Calculated properties

CrK2O4 in Pnma by r2SCAN, harmonic → highest vibrational frequency at Γ including longitudinal-transverse optical splitting 992 cm^-1
full-Heusler GaFeCo2 by BEEF-vdW, with its ensemble's spread → E_f -0.21 eV per atom [expt.: formation enthalpy -103.2 kJ/mol (powder, 298 K, high-temperature direct synthesis calorimetry)]
Al2BeO4 in Pnma by BEEF-vdW → shear modulus (isotropic average) 148 GPa, E_iso 361 GPa, ν_iso 0.219, C11 405 GPa, C12 115 GPa, C13 96.3 GPa [expt.: shear modulus 160 GPa (chrysoberyl, single crystal, 298 K, isotropic average), Young's modulus 451 GPa (alexandrite), Poisson's ratio 0.3]
tetrahedrite Cu12Sb4S13 by BLYP → total magnetic moment per atom 0.06 μB per atom
KV2O4(IO3)3 in Ima2, on the r2SCAN structure by DD-RSH-CAM with spin-orbit coupling → computed bandgap energy 3.97 eV
TaGa3Ca3Si2O14 in P321 by vdW-DF2 → shear modulus (isotropic average) 27.7 GPa, E_iso 75.9 GPa, ν_iso 0.372, C11 142 GPa, C12 67.0 GPa, C13 70.7 GPa [expt.: C11 156.3 GPa (impedance and pulse-echo), C12 75.2 GPa (impedance and pulse-echo), C13 85.5 GPa (impedance and pulse-echo)]
BaV2O8Se in Pnma by vdW-DF3-opt2 → lattice parameter a 13.864 angstrom, cell parameter along the b axis 5.390 angstrom, lattice parameter c 8.950 angstrom [expt.: a = 13.929, b = 5.379, c = 8.985 Å (296 K, diffraction, on the paper's own axes)]
monoclinic NaSbS2 by DFT-PBE → computed bandgap energy 0.91 eV [expt.: optical gap 1.73 eV (at room temperature, by diffuse reflectance, on a powder)]